DFT results

Formula, Space group, System, Theory, Remark, Volume per atom [Å3/atom], experiment
Ta₂CrSi₆, No. 21, -, GGA-PBEsol, -, 14, -
Mn2TeO6, P42/mnm, -1% uniaxial strain along [110], MACE-MPA-0 (machine-learned potential), -, 12, -
CaAl2SnO6, R32, at 15 GPa, CHGNet 0.3.0+D3(BJ) (machine-learned potential), -, 9, -
SrScB₄C₄, No. 83, -2% uniaxial strain along [110], PET-OMat-S (machine-learned potential), -, 10, -
CdHgSTe, No. 156, -, SevenNet-l3i5 (machine-learned potential), -, 31, -
ZrMo₂NbN₄, No. 65, -, GGA-PBEsol, -, 10, -
CrVSe₄, No. 74, at 2 GPa, GGA-PBE, -, 20, -
PbSi₂Ge₃, No. 21, -, MACE-MPA-0 (machine-learned potential), -, 24, -
copper diphosphide, No. 14, +2.4% uniaxial strain along [010], r²SCAN, -, 16, unstrained CuP2 (P21/c): volume 16.14 Å³/atom (diffraction)
Al₃NSb₂, No. 119, -, SevenNet-l3i5 (machine-learned potential), doubtful: it relaxed to a cell whose proportions differ from the given one's by over 8%, 21, -
Sb₂AsPO₁₀, No. 5, -2.25% uniaxial strain along [001], PET-OMAD-S (machine-learned potential), -, 13, -
Cs2AgBiCl6, Fm-3m, at 4 GPa, GGA-PBEsol, -, 28, "Cs2AgBiCl6 (Fm-3m) at ambient pressure: volume 31.43 Å³/atom (293 K, diffraction)"
Mn₃FeSi₄, No. 146, -1% uniaxial strain along [0001], MACE-MPA-0 (machine-learned potential), -, 11, -
TiNbSi₄, No. 22, +1.6% uniaxial strain along [100], SevenNet-l3i5 (machine-learned potential), -, 15, -
SrGa2Al2, C2/m, -, SevenNet-l3i5 (machine-learned potential), -, 22, -
AuCu₅Sn₆, No. 164, at 8 GPa, r²SCAN, -, 18, -
rhombohedral aluminum carbide, -, -, PET-OMat-S (machine-learned potential), -, 12, volume 11.42 Å³/atom (diffraction)
CaMg₁₄Nb, No. 187, -, PET-OMat-S (machine-learned potential), -, 23, -
Ni3Au3Sn2, Pm, -0.5% biaxial strain in the (001) plane, MACE-MPA-0 (machine-learned potential), -, 16, -
La₂Ag₄SnGa, No. 166, -, DFT-LDA, -, 21, -
magnesium oxide, No. 225, -, PET-OMAD-S+D3(BJ) (machine-learned potential), -, 9, "volume 9.34 Å³/atom (296 K, diffraction)"
Cd₂Zn₂TeSe₃, No. 42, -, DFT-LDA, -, 26, -
TaRuS₄, No. 14, at 10 GPa, CHGNet 0.3.0 (machine-learned potential), -, 15, -
lanthanum aluminate, No. 74, -, GGA-PBE, -, 11, LaAlO3 (Pm-3m): volume 11.11 Å³/atom (diffraction)
Cd₂HgSTe₂, No. 44, -1.6% uniaxial strain along [001], PET-OMAD-S (machine-learned potential), -, 31, -
Ni₄Si₃Ge, No. 6, +3% uniaxial strain along [100], GGA-PBE, -, 13, -
KLaTi2O6, Fm-3m, -, GGA-PBE, -, 12, -
Rb₂Zn₃GeAs₄, No. 21, -1% biaxial strain in the (001) plane, GGA-PBEsol, -, 24, -
Pb₃STe₂, No. 139, -1.2% uniaxial strain along [001], PET-MAD-S 1.6 (machine-learned potential), -, 32, -
Ba₂MnNiO₆, No. 123, -, GGA-PBE, -, 12, -
NbTi₃Si₃Ge, No. 6, +2% uniaxial strain along [100], PET-OMAD-S (machine-learned potential), -, 15, -
AlB₃N₂P₂, No. 44, -, PBE+D3(BJ), -, 14, -